Simulation summary

BaAuSn [P6̄m2] / DFT (r2SCAN) / E_f: -0.8 eV per atom
magnesium metavanadate [I4/mmm], no spin / r2SCAN+U / E_f: -2.5 eV per atom [measured: MgV2O6 (C2/m): formation enthalpy -2.5353 eV/atom (298 K)]
CaPd₅As₃ [Cmcm], no spin / r2SCAN+rVV10 / E_f: -0.6 eV per atom
Ca₂AcP₂ [I4/mmm] / DFT (r2SCAN) / E_f: -1.3 eV per atom
ordered Mg₀.₇₅Cd₀.₂₅S [P4̄3m] / HSEsol / E_f: -1.4 eV per atom
U₂IrGe₂ [C2/m] / DFT (r2SCAN) / E_f: -0.6 eV per atom
Zr₂CO₂ [P3̄m1] / r2SCAN+rVV10 / E_f: -2.6 eV per atom
brucite magnesium hydroxide, no spin / r2SCAN+rVV10 / E_f: -1.9 eV per atom [measured: Mg(OH)2 (P-3m1): formation enthalpy -1.916 eV per atom (at 298 K)]
Ti₂SbN [P6₃/mmc] / DFT (r2SCAN) / E_f: -1.2 eV per atom
K2Na8O5 [I4/mmm] / DFT (PBE) / E_f: -1.2 eV per atom
BaAu₂Pb₂ [I4/mmm], no spin / DFT (r2SCAN) / E_f: -0.5 eV per atom
BaBe₂GaP₃ [P4₂/mmc] / DFT (r2SCAN) / E_f: -0.7 eV per atom
LuTiO₃ [R3c] / DFT (r2SCAN) / E_f: -3.4 eV per atom
Li2CrO3 [Immm] / hybrid DFT (HSE06) / E_f: -2.0 eV per atom
Li₃Mn₂In₃O₈ [R3m] / r2SCAN+U / E_f: -2.0 eV per atom
SbBO₃ [R3m] / r2SCAN+rVV10 / E_f: -1.9 eV per atom
SnSeS [P3m1] / DFT (r2SCAN) / E_f: -0.4 eV per atom
KNiPt₄Si₃ [Cmcm] / DFT (r2SCAN) / E_f: -0.7 eV per atom
Ti₄PtCd [P4/mmm] / DFT (PBE) / E_f: -0.4 eV per atom
NaHfF₅ [Fmm2] / hybrid DFT (HSE06) / E_f: -3.6 eV per atom
Y2Pt3Si [P21/c], no spin / DFT (r2SCAN) / E_f: -1.3 eV per atom
BaBe₂P₂ [P3̄m1] / r2SCAN+rVV10 / E_f: -0.7 eV per atom
Hg2O [C2/c] / r2SCAN+rVV10 / E_f: -0.3 eV per atom
TaBeB2 [Pnma] / DFT (r2SCAN) / E_f: -0.5 eV per atom